half-Heusler ZrNiSn (F-43m): calculated and measured properties

Volume: expt.: 18.91 Å³/atom (diffraction); 19.04 Å³/atom (diffraction) | calculated: optB88-vdW 19.29 Å³/atom; BLYP 20.2 Å³/atom; r2SCAN meta-GGA 19.05 Å³/atom; DFT (PBE) 19.38 Å³/atom; DFT (PBEsol) 18.64 Å³/atom; PW91 19.28 Å³/atom; RPBE 19.82 Å³/atom; HSEsol 18.4 Å³/atom; SevenNet-0 (machine-learned potential) 19.49 Å³/atom; PET-OMat-S+D3(BJ) (machine-learned potential) 18.62 Å³/atom; HSE06 hybrid DFT 18.87 Å³/atom; MACE-MPA-0+D3(BJ) (machine-learned potential) 18.79 Å³/atom; PBE0 18.86 Å³/atom; DFT-LDA 18.05 Å³/atom